Computed values

## Sc2In2AlN5 in Imm2, (010) surface, 6.8 Å film
DFT-PBE results
ionization potential (IP): 4.1 eV

## h-MgO in P63/mmc, (0001) surface, 6.3 Å film
DFT-HSE06 results
ionization potential (IP): 6.7 eV
measured: MgO (Fm-3m): ionisation energy 9.1 eV (UPS)

## HfSSe in #10, nanosheet, 2 layers
HSE06@PBE results
ionization potential (IP): 6.3 eV

## Be3MgO4 in #8, (010) face, 7.1 Å film
PW91 results
ionization potential (IP): 5.8 eV

## BAs in P-6m2, sheet, 1 layer
DFT-PBE results
ionization potential (IP): 4.9 eV

## ZnMg3O4 in #12, (010) face, 7.6 Å film
HSE06+D3(BJ) results
ionization potential (IP): 5.6 eV

## InI in Cmcm, (001) surface, 11.7 Å film
DFT-r2SCAN results
ionization potential (IP): 5.5 eV

## GeSb2Te4, sheet
DFT-r2SCAN results
remark: doubtful
ionization potential (IP): 4.6 eV

## ZnSiO3 in C2/m, (100) surface, 17.8 Å film
AM05 results
ionization potential (IP): 6.2 eV

## InP, (110) film, about 8 Å thick, with Sb for the outermost P
RPBE+D3 results
ionization potential (IP): 4.1 eV

## Hf3Se5Te in #8, nanosheet, 1 layer
PBE+D3(BJ) results
ionization potential (IP): 5.0 eV

## Tl2ClBr in #166, (11-20) face, 4.5 Å film
DFT-HSE06 results
ionization potential (IP): 6.4 eV

## 2H-GeC, (10-10) face, 14.1 Å film, hydrogen-capped
DFT-r2SCAN results
ionization potential (IP): 4.4 eV

## InN in F-43m, (110) surface, 14.1 Å film
BLYP results
ionization potential (IP): 4.9 eV

## 2H-GaCuO2 in #194, (11-20) face, 7.6 Å film
DFT-PBE results
ionization potential (IP): 4.8 eV

## w-BN, (11-20) face, 7.6 Å film
DFT-PBEsol results
ionization potential (IP): 6.7 eV

## W2MoS6 in Cm, sheet, 1 layer
optB88-vdW results
ionization potential (IP): 6.0 eV

## Sc2O3 in #167, (0001) face, 9.4 Å film
DFT-PBE results
ionization potential (IP): 8.0 eV

## GaInSe2 in #156, nanosheet, 1 layer
DFT (LDA) results
remark: doubtful
ionization potential (IP): 6.0 eV

## Zn2SSe in #156, (11-20) face, 3.9 Å film
HSE06@PBE results
ionization potential (IP): 6.9 eV

## Mg6SeTe5 in #164, (10-10) face, 7.1 Å film
DFT-PBEsol results
ionization potential (IP): 4.2 eV

## 2H-WS2, nanosheet, 4 layers
DFT-PBE results
ionization potential (IP): 5.2 eV
measured: WS2 (R3m): ionisation energy 5.74 eV (film, 1 layer)

## 4H-Ge in P63/mmc, (10-10) surface, 3.5 Å film, hydrogen-capped
DFT (LDA) results
ionization potential (IP): 4.8 eV

## CuPt-ordered Ga2PAs, (11-20) face, 8.0 Å film
RPBE results
ionization potential (IP): 5.0 eV

## AlGa2SbAs2 in #156, (11-20) face, 8.3 Å film
HSEsol results
ionization potential (IP): 5.4 eV

## Li4SrCTe in #160, (11-20) face, 6.4 Å film
DFT-PBE results
remark: doubtful: the cells may differ in a second way, such as a distortion that only some of them made, so their differences needn't come from the stated change
ionization potential (IP): 2.9 eV

## BiSbO4 in #65, (010) face, 11.2 Å film
PBE+D4 results
ionization potential (IP): 6.1 eV

## Bi3SbTe6, sheet
PBEsol+D3 results
ionization potential (IP): 5.3 eV

## 2H-SiC in P63mc, (10-10) surface, 21.4 Å film, hydrogen-capped
DFT-PBE results
ionization potential (IP): 4.9 eV

## AgNaO in #216, (110) face, 9.9 Å film
DFT-r2SCAN results
ionization potential (IP): 3.3 eV

## LaSi2NbO8 in I-4m2, (100) surface, 3.4 Å film
DFT-PBE results
ionization potential (IP): 6.7 eV

## In3Se2S in #8, nanosheet, 1 layer
optB88-vdW results
ionization potential (IP): 6.3 eV